Within PBEsol, Ge5Si (space group #44) is found to have a lattice constant a of 3.992 angstrom, a unit-cell edge length b of 11.96 angstrom, a unit-cell edge length c of 5.636 angstrom, a mass per unit volume of 4.827 g/cm³, a mean nearest-neighbour distance of 2.424 angstrom and a shortest distance between non-H atoms of 2.406 angstrom.

Within rev-vdW-DF2, an arsenic-for-sulfur substitution (As_S) in ordered W0.5Mo0.5S0.5Se1.5 (space group #156) (1 in every 4 substituted) is found to have a lattice constant a of 3.286 angstrom, a unit-cell edge length c of 12.74 angstrom, a doped-site bond distance d_avg, averaged over the 3 nearest neighbours of 2.545 angstrom and a ΔV/V (per-atom volumes) of 0.007 %.

Within PBEsol, hexagonal ZnTe (space group #186) is found to have a lattice constant a of 4.278 angstrom, a unit-cell edge length c of 7.044 angstrom, a mass per unit volume of 5.740 g/cm³, a mean nearest-neighbour distance of 2.626 angstrom and a shortest nearest-neighbor distance of 2.626 angstrom. Experimentally, it has a = 4.31, c = 7.09 Å (hexagonal high-temperature form, high-temperature form, above 430 C). Experimentally, ZnTe (F-43m) has a density of 5.636 g/cm³ (300 K).

WTa2Si6 (space group #21) was studied in PBEsol, where its lattice constant a equals 4.699 angstrom, its unit-cell edge length b equals 8.214 angstrom, its unit-cell edge length c equals 6.521 angstrom, its mass per unit volume equals 9.424 g/cm³, its mean nearest-neighbour distance equals 2.547 angstrom and its shortest nearest-neighbor distance equals 2.532 angstrom.

Within PBE, 2H-Si0.5Ge0.5 is found to have a lattice constant a of 3.953 angstrom, a unit-cell edge length c of 6.524 angstrom, a mass per unit volume of 3.789 g/cm³, a mean nearest-neighbour distance of 2.425 angstrom and a shortest distance between non-H atoms of 2.425 angstrom.

A tin-for-silicon substitution (Sn_Si) in TiGeSi (space group #22) (1 in every 12 substituted) was studied in r²SCAN, where its lattice constant a equals 4.938 angstrom, its unit-cell edge length b equals 8.488 angstrom, its unit-cell edge length c equals 8.694 angstrom, its doped-site bond distance d_avg, averaged over the 10 nearest neighbours equals 2.823 angstrom and its ΔV/V (per-atom volumes) equals 2.010 %.

CrSi2-type TaGe2 was studied in PBEsol, where its lattice constant a equals 4.944 angstrom, its unit-cell edge length c equals 6.739 angstrom, its mass per unit volume equals 11.39 g/cm³, its mean nearest-neighbour distance equals 2.655 angstrom and its mean separation ⟨d⟩ between tantalum and its 10 closest neighbors equals 2.779 angstrom. Experimentally, TaGe2 (P6222) has a = 4.95, c = 6.74 Å (hexagonal) and a density of 11.392 g/cm³ (CrSi2 type, X-ray density).

A phosphorus-for-silicon substitution (P_Si) (site 3 of 5) in ordered Ge0.375Si0.625 (space group #160) (1 in every 20 substituted) was studied in PBEsol, where its lattice constant a equals 3.910 angstrom, its unit-cell edge length c equals 38.07 angstrom, its doped-site bond distance d_avg, averaged over the 4 nearest neighbours equals 2.396 angstrom and its ΔV/V (per-atom volumes) equals -0.513 %.

Within PBE, a vanadium-for-tungsten substitution in ordered W0.5Mo0.5N (space group #25) (1 in every 8 substituted) is found to have a lattice constant a of 2.863 angstrom, a unit-cell edge length b of 2.856 angstrom, a unit-cell edge length c of 4.974 angstrom, a doped-site bond distance d_avg, averaged over the 6 nearest neighbours of 2.156 angstrom and a ΔV/V (per-atom volumes) of -1.044 %.

Within LDA, Mg2TiGeO6 (space group R3) is found to have a lattice constant a of 4.973 angstrom and a unit-cell edge length c of 13.61 angstrom.

Within PBE, CdBaSbF (space group #129) is found to have a lattice constant a of 4.637 angstrom, a unit-cell edge length c of 9.942 angstrom, a mass per unit volume of 6.068 g/cm³, a mean nearest-neighbour distance of 2.835 angstrom and a shortest nearest-neighbor distance of 2.714 angstrom. Measurements on it find a = 4.579 Å (single crystal, 200 K, single-crystal diffraction).

A tin-for-hafnium substitution (Sn_Hf) in δ-HfN (with 6.25% tin) was studied in PBEsol, where its lattice constant a equals 4.515 angstrom, its doped-site bond distance d_avg, averaged over the 6 nearest neighbours equals 2.296 angstrom and its ΔV/V (per-atom volumes) equals 1.654 %.

Within PBE+D3(BJ), Pb substituting for In (next to 1 In and 3 Se) in In3GaTe2Se2 (space group P3m1) (1 in 12) is found to have a lattice constant a of 4.136 angstrom, a unit-cell edge length c of 16.93 angstrom, a doped-site bond distance d_avg, averaged over the 4 nearest neighbours of 2.880 angstrom and a ΔV/V (per-atom volumes) of 0.921 %.

Within PBEsol, an antimony-for-tellurium substitution (Sb_Te) in ordered Cd0.75Zn0.25Se0.75Te0.25 (space group #156) (1 in every 4 substituted) is found to have a lattice constant a of 4.279 angstrom, a unit-cell edge length c of 14.18 angstrom, a doped-site bond distance d_avg, averaged over the 4 nearest neighbours of 2.643 angstrom and a ΔV/V (per-atom volumes) of -0.225 %.

A phosphorus-for-silicon substitution (P_Si) (site 2 of 2) in ordered Ge0.75Si0.25 (space group #156) (1 in every 8 substituted) was studied in PBEsol, where its lattice constant a equals 3.971 angstrom, its unit-cell edge length c equals 12.99 angstrom, its doped-site bond distance d_avg, averaged over the 4 nearest neighbours equals 2.433 angstrom and its ΔV/V (per-atom volumes) equals -0.034 %.

Hf4CN3 (space group R-3m) was studied in PBEsol, where its lattice constant a equals 3.198 angstrom and its unit-cell edge length c equals 31.32 angstrom.

AlGaNP (space group #156) was studied in PBEsol, where its lattice constant a equals 3.457 angstrom and its unit-cell edge length c equals 5.808 angstrom.

A two-dimensional (2D) nanosheet of BaBrI was studied in PBEsol, where its lattice constant a equals 4.976 angstrom and its geometric thickness (center to center of the outermost atoms) equals 3.294 angstrom.

Au substituting for Tl (next to 8 Sc and 4 V) in Sc3V3Tl2C2 (space group P-4m2) (25% Au) was studied in PBE, where its lattice constant a equals 4.310 angstrom, its unit-cell edge length c equals 8.579 angstrom, its doped-site bond distance d_avg, averaged over the 12 nearest neighbours equals 3.054 angstrom and its ΔV/V (per-atom volumes) equals -1.229 %.

A tellurium-for-bromine substitution (Te_Br) in In2PBr (space group #31) (1 in every 8 substituted) was studied in PBE+D3(BJ), where its lattice constant a equals 3.879 angstrom, its unit-cell edge length b equals 11.57 angstrom, its unit-cell edge length c equals 5.339 angstrom, its doped-site bond distance d_avg, averaged over the 2 nearest neighbours equals 2.788 angstrom and its ΔV/V (per-atom volumes) equals 1.264 %.

A niobium-for-tungsten substitution (Nb_W) in WHfN2 (space group #187) (with 11.1% niobium) was studied in PBE, where its lattice constant a equals 2.952 angstrom, its unit-cell edge length c equals 5.905 angstrom, its doped-site bond distance d_avg, averaged over the 6 nearest neighbours equals 2.196 angstrom and its ΔV/V (per-atom volumes) equals 0.283 %.

Within PBEsol, a thin (100)-oriented layer of SnSrP (thickness: approx. 9 Å, indexing: ordered cell) is found to have a lattice constant a of 4.324 angstrom, a unit-cell edge length b of 8.891 angstrom, a mean nearest-neighbour distance of 2.623 angstrom and a geometric thickness (center to center of the outermost atoms) of 6.435 angstrom.

Within PBE, ordered Ga0.875Al0.125As (space group #8) is found to have a lattice constant a of 14.12 angstrom, a unit-cell edge length b of 8.151 angstrom, a unit-cell edge length c of 7.058 angstrom and a β (conventional cell) of 109.5 °.

An aluminum-for-indium substitution (Al_In) (site 4 of 4) in ordered InSb0.75As0.25 (space group #156) (1 in every 16 substituted) was studied in PBEsol, where its lattice constant a equals 4.510 angstrom, its unit-cell edge length c equals 14.83 angstrom, its doped-site bond distance d_avg, averaged over the 4 nearest neighbours equals 2.638 angstrom and its ΔV/V (per-atom volumes) equals -1.100 %.